Simulation summary

r2SCAN50 predicts that Al2As4SnZn in I-42m has a calculated smallest direct gap of 3.759 eV.

SCAN predicts that B2PAs in I-42d has a calculated smallest direct gap of 1.638 eV.

DFT-HSE06 predicts that rock salt barium oxide in Fm-3m (under biaxial strain of +0.5% in the (110) plane) has a calculated smallest direct gap of 3.338 eV, an energy relative to the unstrained cell of 0.186 meV/atom and a mean in-plane stress, positive in tension of 0.519 GPa. As measured, unstrained BaO (NaCl type, Fm-3m) has a smallest direct gap of 3.98 eV (single crystal, 2 K, direct gap at X point).

DFT-HSE06 predicts that PbSnSrTe3 in Imm2 (cell parameters taken from CaSnPbTe3) has a calculated smallest direct gap of 1.366 eV.

HSE12 predicts that Al4As4BSb in Imm2 has a calculated smallest direct gap of 1.394 eV.

GW (G0W0 from r2SCAN) gives Au2PRbSe4 in I222 (P = 1.5 GPa) a calculated smallest direct gap of 2.066 eV.

DD-RSH-CAM+SOC predicts that F6InSb in C2/m (applied [100]–[010] shear of +1.5%) (remark: doubtful: the cells may differ in a second way, such as a distortion that only some of them made, so their differences needn't come from the stated change) has a calculated smallest direct gap of 7.073 eV.

DFT-HSE06 predicts that Cu2GaInTe4 in I-42m (under biaxial strain of +1% in the (001) plane) has a calculated smallest direct gap of 0.751 eV, an energy relative to the unstrained cell of 1.198 meV/atom and a mean in-plane stress, positive in tension of 0.650 GPa. In the lab, Cu2GaInTe4 (alloy, I-42d) shows a band gap of 1.27 eV (film, optical absorption).

DFT (LDA) gives Al3As2P in P3m1 a calculated smallest direct gap of 1.628 eV.

EV93 gives KLaSrF6 in P3 a calculated smallest direct gap of 6.545 eV.

DFT (LDA) gives ZnSiN2 (zinc silicon nitride) in R3m a calculated smallest direct gap of 0.961 eV.

DD-RSH-CAM predicts that HfPtS4 in P-3m1 has a calculated smallest direct gap of 2.077 eV.

LAK gives AgBiSe in Pnma (remark: doubtful: the gap is so narrow that the bands may be crossed or inverted) a calculated smallest direct gap of 0.099 eV.

GW (G0W0 from PBEsol) gives ordered K2S0.5Se0.5 in P4/mmm a calculated smallest direct gap of 3.712 eV.

DFT-HSE06 predicts that AcAlF6 in R-3m (P = 8 GPa) has a calculated smallest direct gap of 10.35 eV.

HISS+SOC gives stannite CuGaSe4Zn2 in I-42m a calculated smallest direct gap of 2.254 eV.

HSE12s predicts that In4SbP3 in Cm has a calculated smallest direct gap of 0.466 eV.

DD-RSH-CAM gives Ruddlesden-Popper Ba2SnO4 in I4/mmm (+1.6% biaxial strain in the (001) plane, other dimensions held) a calculated smallest direct gap of 5.821 eV.

ωB97X predicts that AgAuAl2O4 in P-6m2 has a calculated smallest direct gap of 6.947 eV.

LAK predicts that CsScTe2 in R-3m has a calculated smallest direct gap of 1.738 eV.

DFT-HSE06 predicts that KIBr2 in P63/mmc has a calculated smallest direct gap of 2.933 eV, a hole mass (harmonic mean over directions) of 2.037 m_e, a shear modulus (Hill average) of 1.20 GPa, a Young's modulus (Hill average) of 3.44 GPa, an elastic constant C11 of 8.35 GPa and an elastic constant C12 of 5.14 GPa.

DFT-PBEsol predicts that AgSSeY in P3m1 (under biaxial strain of -0.5% in the (0001) plane) has a calculated smallest direct gap of 1.573 eV.

DFT-PBEsol gives TeO2 (tellurium dioxide) in Fdd2 (applied [100]–[010] shear of +1.5%) (remark: doubtful: it relaxed to a cell whose proportions differ from the given one's by over 8%) a calculated smallest direct gap of 3.657 eV. In experiments on unstrained TeO2 (alpha-TeO2 (paratellurite), P41212), the smallest direct gap is 3.79 eV (powder, diffuse reflectance spectroscopy).

DFT-HSE06 gives HfS3SeZr in P3m1 a calculated smallest direct gap of 1.862 eV and a hole mass (harmonic mean over directions) of 0.321 m_e.

HISS gives Al3As3Ga2Sb2 in Cm (under biaxial strain of -0.5% in the (001) plane) a calculated smallest direct gap of 1.933 eV, an energy relative to the unstrained cell of 0.529 meV/atom and a mean in-plane stress, positive in tension of -0.689 GPa.

M08-SO predicts that delafossite AgInO2 in R-3m (-1.6% biaxial strain in the (11-20) plane) has a calculated smallest direct gap of 5.585 eV. As measured, unstrained AgInO2 (3-layer polytype, R-3m) has a smallest direct gap of 3.0 eV (powder, diffuse reflectance).

mBEEF predicts that AlCuO4Si in Imma has a calculated smallest direct gap of 0.847 eV.

r2SCAN+rVV10 predicts that 2H-MoTe2 in P63/mmc (+2% uniaxial strain along [0001]) has a calculated smallest direct gap of 1.109 eV. Experiment gives MoTe2 (P63/mmc) a smallest direct gap of 1.06 eV (roughly, as the A exciton's energy, at an unstated temperature, by spectroscopic ellipsometry, on exfoliated multilayer flakes).

DFT-r2SCAN gives B2GaSb3 in Imm2 a calculated smallest direct gap of 0.711 eV.

HSE06+D3(BJ) gives S2Se4Sn3 in Cm (under biaxial strain of +1% in the (001) plane) a calculated smallest direct gap of 1.513 eV.

DFT-HSE06 gives rock-salt ZnO in Fm-3m (+0.75% biaxial strain in the (110) plane) a calculated smallest direct gap of 3.611 eV. In the lab, unstrained ZnO (P63mc) shows a band gap of 3.2 eV (300 K).

PBE0 gives Mg2SeTe in P3m1 (+6.75% shear strain between [0001] and [1-100]) a calculated smallest direct gap of 3.250 eV.